First-principles data

SbS2 (space group C2/m, #12), 2D sheet, 1 layer; optB88-vdW; calculated band gap 1.36 eV
Cu6ZnCdSn4O12 (space group I4mm, #107); rev-vdW-DF2; formation energy per atom -0.91 eV per atom
RuIn3 (space group P42/mnm), (100) surface, 14.0 Å film; r2SCAN; surface energy σ 1.54 J/m^2
ScNb2Rh9 (space group P4/mmm), neutral Nb-on-Rh antisite (site 4 of 4), 48-atom cell, from the pure elements; PET-OMat-S (machine-learned potential); formation energy 0.58 eV
ZrNb3O6 (space group R-3, #148), Mo on the Nb site (Mo_Nb), 1 in 12; r2SCAN; total magnetization of the cell 1 μB; maximum atom-resolved spin moment 0.634 μB
BiInO3 (space group Pnma, #62); r2SCAN; atomic volume 13.7 Å^3/atom [experiment: volume = 13.99 Å³/atom (diffraction)]
Si7C (space group I-42m, #121), (100) surface, 12.9 Å film; HISS; calculated band gap 0.60 eV
NbMoO4 (space group I-4m2, #119), neutral Nb-on-Mo antisite defect (Nb_Mo), 30-atom cell; HSE06; DOS within ~0.4 eV of EF 0.101 states/eV per atom
Sc2S3 (space group C2/c, #15), neutral Sc-site vacancy (V_Sc) (site 2 of 2), 30-atom cell; r2SCAN+SOC (remark: doubtful: the moment doesn't fit the electron count, so bands are partly filled on this k-mesh); total magnetization of the cell 2.704 μB; maximum atom-resolved spin moment 0.350 μB; maximum absolute local orbital moment 0.005 μB
WAl, (001) film, about 11 Å thick; PBEsol; calculated band gap 0.00 eV
Y4Ga2O (space group I4/mmm); MACE-MPA-0 (machine-learned potential); bulk modulus 71 GPa
MoRu6 (space group C2/m, #12), (001) surface, 11.9 Å film; MS1; DOS within ~0.2 eV of EF 1.105 states/eV per atom
HfNi4P2 (space group P42/mnm, #136); PBEsol; DOS within ~0.4 eV of EF 0.665 states/eV per atom
V-phase Sc2AlSi2, (100) surface, 9.8 Å film; r2SCAN+rVV10; work function 3.58 eV
ZrRh2 (space group Pnma, #62), (100) surface, 8.3 Å film; HSE06 (remark: doubtful: it includes the strain energy of another functional's geometry); surface energy σ 2.14 J/m^2
TaSn3Se8 (space group P-3m1, #164), neutral Se-on-Sn antisite defect (Se_Sn) (site 1 of 2), 36-atom cell, from the pure elements; r2SCAN+D3(BJ); formation energy 1.89 eV
InAlAsSb (space group R3m, #160); HSE06; formation energy per atom -0.31 eV per atom
Mg4La2PtCu (space group Amm2); HSE06 (remark: doubtful: it includes the strain energy of another functional's geometry); formation energy per atom -0.49 eV per atom
Ba2ZnAsSb (space group P21/m), (100) surface, 14.9 Å film; HISS; calculated band gap 1.14 eV
ZrNi2Si2 (space group I4/mmm, #139), Ge on the Ni site (Ge_Ni), 1 in 10; HSE06 (remark: doubtful: it includes the strain energy of another functional's geometry); energy of substitution 1.88 eV
Y3PdCu2 (space group P4/mmm, #123), (101) surface, 9.8 Å film; HISS (remark: doubtful: it includes the strain energy of another functional's geometry); surface energy σ 1.35 J/m^2
wolframite-type GaTaO4; HISS; calculated largest gap near EF 6.030 eV; calculated electronic gap between occupied and empty levels 6.030 eV [experiment: band gap = 4.61 eV (powder, diffuse reflectance)]
HgAlSCl (space group P3m1, #156); MACE-MPA-0 (machine-learned potential); elastic tensor component C44 1.37 GPa; Voigt-Reuss-Hill Poisson ratio ν_VRH 0.330
La3PdZn (space group C2/m, #12); r2SCAN; atomic volume 27.4 Å^3/atom
Sc3ZnO (space group P63/m), neutral N interstitial, 30-atom cell; PBEsol; DOS within ~0.4 eV of EF 0.745 states/eV per atom
RbNaHgF6 (space group P312); PET-MAD-S 1.6 (machine-learned potential); lowest q = 0 optical phonon frequency ν_opt (minus sign if imaginary) 48.19 cm-1
Sn2SSe2Te (space group C2/m), neutral Se interstitial, 24-atom cell, from the pure elements; vdW-DF2; formation energy -0.30 eV
ScTaCo2Bi2 (space group Pmn21, #31); r2SCAN+rVV10; formation energy per atom -0.25 eV per atom
CdHg4SSe4 (space group Imm2, #44), (100) surface, 8.6 Å film; optB88-vdW; ionization potential 5.65 eV
Ge5Si2C9 (space group P1), Sb substituting for Ge (site 2 of 5), 1 in 15; r2SCAN; energy of substitution 1.57 eV
TiNb2As (space group I-4, #82), (110) surface, 14.4 Å film; optPBE-vdW; DOS within ~0.2 eV of EF 0.922 states/eV per atom
orthorhombic perovskite SrNbO3, (100) surface, 11.3 Å film; r2SCAN; ⟨dNN⟩ 2.088 Å; distance between the top and bottom atomic planes of the slab 10.47 Å; separation of the closest pair of atoms 1.841 Å